DFT results

rev-vdW-DF2 run on LaHCl₂ in P6₃/mmc, hexagonal finished: volume per atom = 22.5 Å³/atom
a fit to the RPA's screening (on r²SCAN's bands) run on ScF3 in Pm-3m finished: range-separation parameter of the model dielectric function = 1.33 Å⁻¹
r2SCAN run on OsMgGe₂ in Cmcm, orthorhombic finished: volume per atom = 16.0 Å³/atom
r²SCAN+D4 run on AgBiSe2 in Pnma finished: volume per atom = 27.7 Å³/atom [experiment: AgBiSe2 (R-3m): volume = 24.77 Å³/atom (diffraction)]
HSE06 run on Tm₄O₅Te in P3̄m1, trigonal (remark: 4f levels left out) finished: computed band gap = 1.17 eV
r²SCAN+rVV10 run on Au₃KS₂ in R3̄m, rhombohedral finished: E_f = -0.42 eV/atom
r²SCAN+U+rVV10 run on WMnI₅ in C222₁, orthorhombic finished: net magnetic moment μ = 0.00 μ_B/atom
r²SCAN+U run on VMnF₅ in C2/c, monoclinic finished: ρ = 3.59 g/cc, energy relative to competing phases = 6 meV/atom
r²SCANh run on ZnBeSe2 in P-4m2 finished: E_f = -0.91 eV/atom
r2SCAN run on Co₃FeP₄ in Pmc2₁, orthorhombic finished: largest atom-resolved magnetic moment = 0.26 Bohr magnetons, magnetic polarization J = 0.04 T, absolute value of the spin polarization at EF = 34 %, magnetic energy difference ΔE = E_other − EFM (lowest-energy other order) = 11 meV per magnetic atom
HSE06 run on orthorhombic CaH₂ finished: computed smallest direct band-gap energy Eg,dir = 4.88 eV
HSE06 run on AlBaRbF₆ in F4̄3m, cubic finished: net magnetic moment μ = 0.00 μ_B/atom
r2SCAN run on SrPbF4 in P4/mmm finished: computed smallest direct band-gap energy Eg,dir = 5.45 eV
r2SCAN run on Ni₃MgCuO₅ in C2/m, monoclinic finished: ρ = 6.21 g/cc, energy of cohesion = 4.79 eV/atom
two-component LDA run on K₂PoO₃ in Cm, monoclinic finished: lifetime of delocalized positrons in the perfect lattice = 201 ps
RPBE run on YRhGe in Pnma, compare: elements finished: bandgap computed using the RPBE functional = 0.00 eV
PBE run on Al₈Mn₄Y in I4/mmm, tetragonal finished: volume per atom = 15.1 Å³/atom
HSE06 run on Ba3MnFe2O9 in P63mc finished: largest atom-resolved magnetic moment = 3.90 Bohr magnetons, magnetic polarization J = 0.31 T
r2SCAN run on CrMnF₆ in I4/mmm, tetragonal finished: E_f = -2.92 eV/atom
r²SCAN+rVV10 run on GaAgCs₂F₆ in Fm3̄m, cubic finished: E_f = -2.75 eV/atom
r2SCAN run on LiGdPb in P63mc finished: volume per atom = 24.5 Å³/atom
r²SCAN+rVV10 run on Sb₂SeS₂ in Cm, monoclinic finished: ρ = 4.37 g/cc, energy relative to competing phases = 79 meV/atom, energy of cohesion = 3.12 eV/atom
r2SCAN run on K2NiF4-type Cs2CdCl4 in I4/mmm finished: volume per atom = 34.0 Å³/atom [experiment: volume = 33.36 Å³/atom (diffraction)]
r²SCAN+rVV10 run on CrAgP₂S₆ in P2/c, monoclinic finished: ρ = 3.39 g/cc, energy relative to competing phases = -29 meV/atom, energy of cohesion = 3.75 eV/atom